Simulation summary

* TiSi3C4 [P-4m2], +2.4% uniaxial strain along [001], other dimensions held: DFT (PBEsol) computed band gap 0.9 eV
* cubic CsGeI3 [#221]: DFT (PBEsol) computed band gap 0.3 eV [measured: CsGeI3 (phase not stated): band gap 1.6 eV (298 K, direct, p-type, approximate)]
* GeSiO4 [#5]: PBE0 computed band gap 6.8 eV
* 2H-SiC [P63mc], +0.75% biaxial strain in the (10-10) plane: HSE06@PBE computed band gap 3.1 eV [measured: unstrained SiC (2H, P63mc): band gap 3.3 eV (indirect)]
* Zn4InScO7 [#194]: HSE06 hybrid DFT computed band gap 2.8 eV
* ZnSn3O4 [#99], at 6 GPa: HSE06 hybrid DFT computed band gap 0.0 eV
* ZrHfO4 [#115], (001) in-plane biaxial strain of +2%: DFT (PBE) computed band gap 3.9 eV
* anatase (TiO2), (100) in-plane biaxial strain of -1%: r2SCAN meta-GGA computed band gap 2.5 eV [measured: unstrained TiO2 (anatase, I41/amd): band gap 3.2 eV (bulk value)]
* TiSn3S8 [#166], uniaxial ε_[11-20] = +3%, ε_⊥ = 0: DFT-LDA computed band gap 0.3 eV
* ZrTiS4 [#115], at 6 GPa: DFT (PBE) (remark: doubtful: the gap is so narrow that the bands may be crossed or inverted) computed band gap 0.1 eV
* V2WCN2 [#38], (001) in-plane biaxial strain of +4.5%: DFT (PBEsol) computed band gap 0.0 eV
* In4P2AsSb [#115], (001) in-plane biaxial strain of +0.75%: HSE06 hybrid DFT computed band gap 0.4 eV
* CsAlSeTe [#69], -1.5% [010] uniaxial strain: PBE0@PBE computed band gap 3.6 eV
* TaAs [I41md], +0.8% biaxial strain in the (001) plane: DFT (PBEsol) computed band gap 0.0 eV
* Li4Sb3Br3 [#8]: SCAN computed band gap 0.0 eV
* MgAl2S2Se2 [#5], with the lattice vectors of MgGa2S2Se2: PBE0@PBE computed band gap 4.6 eV
* ScGe2SbS5 [#156]: DFT-LDA computed band gap 0.7 eV
* CdGa2SnO6 [#187]: DFT (PBEsol) computed band gap 0.0 eV
* Ge9Si7 [#156], (10-10) in-plane biaxial strain of +1%: GLLB-SC computed band gap 0.2 eV
* GeSiN2O [Cc]: HSE06@PBE computed band gap 5.4 eV
* CaS [#225], with the lattice vectors of SrS: LAK computed band gap 3.3 eV [measured: unstrained CaS (Fm-3m): band gap 4.43 eV (roughly, an indirect gap between Γ and X, at an unstated temperature)]
* CsKSnCl6 [F-43m]: RPBE computed band gap 2.7 eV
* IrPd2NiSi4 [#6]: revPBE computed band gap 0.0 eV
* WMoTe4, 2D form: HSE06@PBE computed band gap 1.6 eV